First-principles data

[the Hubbard-I limit (on PBEsol, with multiplets scaled to measurement)] EuTiTaO6 (Cm): rare-earth valence (Hubbard-I) = 3, valence-band-to-4f charge-transfer energy = 3.32 eV
[the Hubbard-I limit (on PBEsol, with multiplets scaled to measurement)] KYbSi2O6 (C2/c): rare-earth valence (Hubbard-I) = 3, valence-band-to-4f charge-transfer energy = 4.3 eV
[the Hubbard-I limit (on PBEsol, with multiplets scaled to measurement)] RbEuAs2O7 (R3m): rare-earth valence (Hubbard-I) = 3, valence-band-to-4f charge-transfer energy = 3.59 eV
[the Hubbard-I limit (on PBEsol, with multiplets scaled to measurement)] Eu(OH)Br2 (P21/m): rare-earth valence (Hubbard-I) = 3, valence-band-to-4f charge-transfer energy = 2.0 eV
[the Hubbard-I limit (on PBEsol, with multiplets scaled to measurement)] EuAcO3 (Pnma): rare-earth valence (Hubbard-I) = 3, valence-band-to-4f charge-transfer energy = 3.3 eV